We ran r2SCAN+rVV10 on tetragonal In1 Mg1 S4 Sc1 (P4₁22, no. 91) and found that its mean atomic volume is 21.9 Å3/atom. We ran r2SCAN+U on hexagonal Ni1 O1 (P6₃/mmc, no. 194) and found that its elastic shear modulus is 93 GPa and its elastic modulus (E) is 243 GPa. Experimentally, Ni1 O1 (Fm-3m) has a shear modulus of 84 GPa (298 K, fully dense) and a Young's modulus of 231.9 GPa (single crystal, 298 K). When orthorhombic Cr2 Li1 Na1 O7 (Cmcm, no. 63) is calculated with r2SCAN+rVV10, the heat of formation is -1.79 eV atom⁻¹. We ran r2SCAN on NaTl3Cr2V2Cl12 (P1) and found that its bulk modulus B_0 is 15 GPa. We ran r2SCAN+rVV10 on orthorhombic O5 V2 (Pnma, no. 62) and found that its mass density is 3.49 g/cm^3 and its E_coh is 5.91 eV atom⁻¹. In experiments on O5 V2 (Pmmn), the density is 3.357 g/cm³. In experiments on O5 V2 (orthorhombic, Pmmn), the cohesive energy is 3802 kJ/mol (atomization energy at 0 K). When orthorhombic Hf3 La1 N8 Y3 (Cmc2₁, no. 36) is calculated with r2SCAN, the mean atomic volume is 13.8 Å3/atom. We ran r2SCAN on hexagonal Mo1 Nb3 S8 Tm1 (P6₃/mmc, no. 194) and found that its elastic shear modulus is 52 GPa and its elastic modulus (E) is 129 GPa. We ran HSE06 on orthorhombic Be1 Sb2 Sr2 (Ibam, no. 72) and found that its calculated energy gap is 0.84 eV.